Calculations on CuZn$_{2}$InSe$_{4}$ (Fmm2) with r²SCAN yield an atomic volume of 23.7 Å³ per atom.
In the lab, ScPO4 (I41/amd) shows a volume of 10.43 Å³/atom (diffraction). With optB88-vdW, we obtain for zircon-type scandium orthophosphate an atomic volume of 10.6 Å³ per atom.